crystal & symmetry & system & functional & B$_{0}$ [GPa] & experimental value \\
\hline
rutile NiF2 & P42/mnm & - & DFT-PBE & 111 & bulk modulus = 119.75 GPa (298 K, isothermal) \\
Cu$_{3}$AuGe$_{4}$ & P2/m & - & PET-OMAD-S (machine-learned potential) & 106 & - \\
hexagonal tungsten silicide & P6$_{2}$22 & - & CHGNet 0.3.0 (machine-learned potential) & 132 & WSi2 (I4/mmm): bulk modulus = 222 GPa \\
TlCaF3 & Pm-3m & on the lattice of CsCaF3 & DFT (r2SCAN) & 46 & - \\
YSc2As3 & P4/mmm & - & PET-MAD-S 1.6 (machine-learned potential) & 85 & - \\
ordered AlAs$_{0.5}$Sb$_{0.5}$ & Cm & ordering with Cm symmetry, 50% of pairs unlike & MACE-MPA-0 (machine-learned potential) & 61 & - \\
Al$_{10}$TaW & P312 & - & EAM (force field) & 70 & - \\
tungsten triselenide & P6/mmm & - & DFT (LDA) & 63 & - \\
Ga$_{2}$InAs$_{3}$ & P6$_{3}$mc & - & SevenNet-l3i5 (machine-learned potential) & 52 & - \\
CdLaLiSb$_{2}$ & Pmmm & - & DFT-PBEsol & 53 & - \\
hexagonal tungstic oxide & P6/mmm & - & DFT-PBE & 177 & WO3 (P21/c): bulk modulus = 27 GPa \\
alpha-quartz silicon(IV) oxide & P3$_{2}$21 & - & MACE-MPA-0 (machine-learned potential) & 35 & bulk modulus = 38 GPa (α-quartz) \\
alpha-V2O5 & Pmmn & - & DFT-PBEsol & 57 & bulk modulus = 50 GPa \\
aluminum orthotantalate & Cmmm & - & SevenNet-l3i5 (machine-learned potential) & 213 & - \\
K2BaMgP2O8 & P-3m1 & - & DFT-PBEsol & 82 & - \\
LaAgZn & P-6m2 & - & vdW-DF & 49 & - \\
rock-salt muriate of potash & Fm$\bar{3}$m & - & DFT-PBEsol & 19 & bulk modulus = 18.1 GPa \\
cadmium(II) selenide & P3$_{2}$21 & - & DFT (LDA) & 32 & CdSe (wurtzite, P63mc): bulk modulus = 53 GPa \\
ordered In$_{0.5}$Ga$_{0.5}$P$_{0.5}$Sb$_{0.5}$ & Pmm2 & - & DFT-PBEsol & 58 & - \\
LaPdAl3 & I4mm & - & PET-MAD-S 1.6 (machine-learned potential) & 77 & - \\
ZrCdO$_{2}$Se & P4/mmm & - & PET-OMat-S (machine-learned potential) & 90 & - \\
LiBr & P63/mmc & - & DFT-PBEsol & 29 & LiBr (rocksalt, Fm-3m): bulk modulus = 23.8 GPa (293 K) \\
Ga$_{3}$Ta$_{2}$ & P4/m & - & PET-OMat-S (machine-learned potential) & 136 & - \\
ordered AgGa$_{0.5}$Al$_{0.5}$O$_{2}$ & P$\bar{3}$m1 & - & DFT-PBEsol & 163 & - \\
cubic CsPbCl3 & Pm-3m & - & PET-OMAD-S+D3(BJ) (machine-learned potential) & 26 & bulk modulus = 20.5 GPa (cubic perovskite, single crystal, 323 K, adiabatic, Hill average from single-crystal elastic constants, ultrasonic pulse) \\
PbSi$_{3}$C$_{2}$Ge$_{2}$ & P3m1 & - & GFN1-xTB (tight binding) & 94 & - \\
boron antimonide & P$\bar{6}$m2 & - & rev-vdW-DF2 & 48 & - \\
ordered Ta$_{0.5}$Nb$_{0.5}$ZrSi$_{2}$ & Pmmm & - & DFT-PBE & 141 & - \\
ordered CdS$_{0.2}$Se$_{0.8}$ & Immm & - & PET-MAD-S 1.6 (machine-learned potential) & 67 & - \\
half-Heusler PtHfGe & F$\bar{4}$3m & - & DFT (r2SCAN) & 167 & - \\
Sn$_{4}$Cu$_{3}$Au$_{4}$Pd & C2/m & - & PET-OMat-S (machine-learned potential) & 92 & - \\
marcasite-type ruthenium diarsenide & Pnnm & - & PET-MAD-S 1.6+D3(BJ) (machine-learned potential) & 147 & - \\